Calculated properties

Formula & Symmetry & Case & measured & Method & Remark & Result \\
\hline
HfZrSe3Te & P3m1 & -1% biaxial strain in the (0001) plane & - & rVV10 & - & density of states within about 0.2 eV of the Fermi level 0.209 states/eV per atom; energy relative to the unstrained cell 1.875 meV/atom; mean in-plane stress, positive in tension -1.048 GPa \\
rhombohedral NaSbTe2Zr2 & R-3m & - & - & LDA & - & density of states within about 0.2 eV of the Fermi level 0.345 states/eV per atom \\
MnIn & P6/mmm & - & - & MS1 & - & density of states within about 0.2 eV of the Fermi level 0.550 states/eV per atom; spin polarisation near the Fermi level -50.11 %; largest spin moment on one atom 3.734 μB \\
orthorhombic Al4MoTi & Amm2 & - & - & r²SCAN & - & density of states within about 0.2 eV of the Fermi level 0.574 states/eV per atom; Drude plasma energy (mean over directions) 3.847 eV; resistivity times mean free path, ρλ (mean over directions) 13.79 10⁻¹⁶ Ω m² \\
B19 AuTi & Pmma & +1.5% biaxial strain in the (001) plane, other dimensions held & unstrained AuTi (orthorhombic Pmma): ordered moment 0.15 μB (for Ti, neutron diffraction) & AM05 & - & density of states within about 0.2 eV of the Fermi level 1.144 states/eV per atom; mean Fermi velocity 2.795 10⁵ m/s; spin polarisation near the Fermi level 11.48 %; largest spin moment on one atom 0.426 μB; energy relative to the unstrained cell 8.156 meV/atom; mean in-plane stress, positive in tension 4.998 GPa \\
BaPtSn & P-6m2 & - & - & HSE06 & - & density of states within about 0.2 eV of the Fermi level 0.757 states/eV per atom; mean Fermi velocity 4.713 10⁵ m/s \\
tetragonal NbTaW6 & P4/mmm & - & - & BEEF-vdW & - & density of states within about 0.2 eV of the Fermi level 0.382 states/eV per atom \\
ZrTi2Se6 & P-3m1 & -3.6% uniaxial strain along [1-100] & - & LDA (VWN) & - & density of states within about 0.2 eV of the Fermi level 0.294 states/eV per atom \\
hexagonal C5Ta2W3 & P-6m2 & - & - & PBEsol & - & density of states within about 0.2 eV of the Fermi level 0.417 states/eV per atom; shear modulus (Hill average) 230.7 GPa; Young's modulus (Hill average) 571.7 GPa; elastic constant C11 637.2 GPa; elastic constant C12 229.8 GPa; elastic constant C13 167.2 GPa \\
Ta2WCO2 & Amm2 & - & - & HSE06 & - & density of states within about 0.2 eV of the Fermi level 0.403 states/eV per atom \\
tetragonal CaIn5Pt & P4/mmm & - & - & HSE06 & - & density of states within about 0.2 eV of the Fermi level 0.301 states/eV per atom \\
monoclinic CFe2Si2Y2 & C2/m & at 6 GPa & - & LDA & - & density of states within about 0.2 eV of the Fermi level 0.457 states/eV per atom \\
cubic GaSe & Fm-3m & - & - & v2-sregTM & - & density of states within about 0.2 eV of the Fermi level 0.415 states/eV per atom; mean Fermi velocity 9.639 10⁵ m/s \\
tetragonal AuNiTi2 & P4mm & -2.4% biaxial strain in the (100) plane & - & HSEsol & - & density of states within about 0.2 eV of the Fermi level 0.485 states/eV per atom; mean Fermi velocity 4.123 10⁵ m/s; energy relative to the unstrained cell 11.26 meV/atom; mean in-plane stress, positive in tension -5.152 GPa \\
tetragonal AgCu2Ta & P4/mmm & - & - & HISS+SOC & - & density of states within about 0.2 eV of the Fermi level 0.527 states/eV per atom; mean Fermi velocity 5.217 10⁵ m/s \\
tetragonal RhTi2 & I4/mmm & -1.2% biaxial strain in the (001) plane & - & PBEsol & doubtful: the average over energy may be far from the value at the Fermi level itself, and can even change the other way & density of states within about 0.2 eV of the Fermi level 0.451 states/eV per atom \\
rhombohedral BaCuInZn & R3m & - & - & BLYP & - & density of states within about 0.2 eV of the Fermi level 0.767 states/eV per atom; mean Fermi velocity 4.145 10⁵ m/s \\
V2AlC & R-3m & on the lattice of Ti2AlC & - & WC & - & density of states within about 0.2 eV of the Fermi level 0.884 states/eV per atom; mean Fermi velocity 2.391 10⁵ m/s \\
tetragonal In2Ir & P4/mmm & - & - & LAK & - & density of states within about 0.2 eV of the Fermi level 0.258 states/eV per atom; mean Fermi velocity 8.577 10⁵ m/s \\
monoclinic RuSi & P21/c & - & - & HSE06 & - & density of states within about 0.2 eV of the Fermi level 0.211 states/eV per atom \\
orthorhombic MoNiPtTa & Pmmm & - & - & r²SCAN & - & density of states within about 0.2 eV of the Fermi level 0.709 states/eV per atom; mean Fermi velocity 3.824 10⁵ m/s \\
tetragonal Al4InRh5 & P4/mmm & - & - & PBEsol & - & density of states within about 0.2 eV of the Fermi level 0.274 states/eV per atom; shear modulus (Hill average) 98.56 GPa; Young's modulus (Hill average) 254.1 GPa; elastic constant C11 348.1 GPa; elastic constant C12 112.1 GPa; elastic constant C13 149.1 GPa \\
cubic NNi6Zn2 & Fm-3m & - & - & r²SCAN-L & - & density of states within about 0.2 eV of the Fermi level 0.671 states/eV per atom \\
cubic CSiTi3 & Pm-3m & - & - & PBEsol & - & density of states within about 0.2 eV of the Fermi level 0.949 states/eV per atom; shear modulus (Hill average) 50.24 GPa; Young's modulus (Hill average) 137.5 GPa; elastic constant C11 263.1 GPa; elastic constant C12 130.3 GPa; elastic constant C44 41.63 GPa \\
hexagonal CoGeTi & P-62m & +3.6% biaxial strain in the (0001) plane & - & LDA & doubtful: the average over energy may be far from the value at the Fermi level itself, and can even change the other way & density of states within about 0.2 eV of the Fermi level 0.889 states/eV per atom \\
tetragonal CaPtRuSi2 & I-4m2 & - & - & r²SCAN & - & density of states within about 0.2 eV of the Fermi level 0.286 states/eV per atom \\
cubic Ag7Pd & Fm-3m & - & - & PBEsol & - & density of states within about 0.2 eV of the Fermi level 0.244 states/eV per atom; shear modulus (Hill average) 41.76 GPa; Young's modulus (Hill average) 113.1 GPa; elastic constant C11 159.6 GPa; elastic constant C12 114.0 GPa; elastic constant C44 62.51 GPa \\
Hf2Ta3Rh & R-3m & - & - & OFR2 & - & density of states within about 0.2 eV of the Fermi level 0.441 states/eV per atom \\
tetragonal Nb3Ni2 & I4/mmm & on the lattice of Nb3Pd2 & - & PBEsol & - & density of states within about 0.2 eV of the Fermi level 1.040 states/eV per atom \\
BaCaIrAgN & Imma & -1% biaxial strain in the (001) plane & - & r²SCAN+SOC & - & density of states within about 0.2 eV of the Fermi level 0.432 states/eV per atom \\
monoclinic AsBiCu2Sb2Sn2 & C2 & - & - & PBEsol & - & density of states within about 0.2 eV of the Fermi level 0.123 states/eV per atom; shear modulus (Hill average) 16.89 GPa; Young's modulus (Hill average) 44.98 GPa; Poisson's ratio (Hill average) 0.331; longitudinal speed of sound in a polycrystal 3.145 km/s; transverse speed of sound in a polycrystal 1.579 km/s \\
tetragonal LaPtSiSn2 & I4mm & - & - & HSE06 & - & density of states within about 0.2 eV of the Fermi level 0.210 states/eV per atom \\